1. Ba3MgTa2O9 (P-3m1), on the r2SCAN structure: HSE06 with spin-orbit coupling computed least direct gap 4.94 eV
2. body-centered cubic Ba: DFT-LDA lattice constant a 4.757 Å; vs observed: a = 5.019 Å (cubic)
3. delta-Y₂S₃: HSE06 hybrid DFT volume 23.8 Å³/atom; vs observed: volume = 23.57 Å³/atom (293 K, diffraction)
4. calcite-type VBO₃: optB86b-vdW spin moment of V 1.58 μB
5. BiTeI (P3m1, #156): revPBE+D3 (remark: the highest polar mode's) TO phonon at Γ 154 cm⁻¹
6. rhombohedral BiI₃: B3LYP (remark: it relaxed far from the starting structure) formation energy -0.52 eV/atom; vs observed: formation enthalpy = -150 kJ/mol (298 K)
7. KI (Fm-3m): rev-vdW-DF2 bulk modulus 13 GPa; vs observed: bulk modulus = 11.76 GPa (298 K, compressibility)
8. α-BaZn₂As₂: rev-vdW-DF2 lattice constant a 9.986 Å, lattice constant b 4.259 Å, lattice constant c 10.893 Å; vs observed: a = 10.01, b = 4.246, c = 10.91 Å (diffraction, on the paper's own axes)